{"formula": "In3P2As", "sg": "P3m1", "case": "+1.5% biaxial strain in the (0001) plane", "xc": "SCAN", "volume [Å³/atom]": 26.9}
{"formula": "Nb2 Se5", "sg": "I4/mmm, No. 139", "case": "at 4 GPa", "xc": "DFT-PBE", "volume [Å³/atom]": 35.5}
{"formula": "S1 Se2 Sn5 Te2", "sg": "Imm2, No. 44", "xc": "DFT (LDA)", "volume [Å³/atom]": 27.2}
{"formula": "C3 Si1", "sg": "P3m1, No. 156", "xc": "PET-MAD-S 1.6 (machine-learned potential)", "volume [Å³/atom]": 8.0}
{"formula": "orthorhombic ZnSb", "sg": "Pbca", "xc": "DFT-PBEsol", "volume [Å³/atom]": 23.8, "measured": "volume = 24.41 Å³/atom (diffraction)"}
{"formula": "Co4 Pd1 Pt3", "sg": "Pmmm, No. 47", "case": "at 12 GPa", "xc": "EAM (force field)", "volume [Å³/atom]": 12.3}
{"formula": "Co3 O4", "sg": "Fd-3m, No. 227", "case": "+1.5% [001] uniaxial strain", "xc": "PET-MAD-S 1.6 (machine-learned potential)", "volume [Å³/atom]": 9.0, "measured": "unstrained Co3 O4 (Fd-3m): volume = 9.43 Å³/atom (301 K, diffraction)"}
{"formula": "Cd1 Hg1 Se1 Te1", "sg": "R3m, No. 160", "xc": "DFT (LDA)", "volume [Å³/atom]": 30.1}
{"formula": "Lu3In2As5", "sg": "C2/m", "xc": "SevenNet-l3i5 (machine-learned potential)", "volume [Å³/atom]": 23.6}
{"formula": "Ge2 Si1", "sg": "C2/m, No. 12", "case": "at 2 GPa", "xc": "GFN1-xTB (tight binding)", "volume [Å³/atom]": 22.9}
{"formula": "coesite (SiO₂)", "xc": "DFT-PBE", "volume [Å³/atom]": 11.7, "measured": "volume = 11.45 Å³/atom (diffraction)"}
{"formula": "Cr1 S2 Se2 W1", "sg": "P3m1, No. 156", "case": "-3% (0001) biaxial strain", "xc": "vdW-DF-cx", "volume [Å³/atom]": 17.4}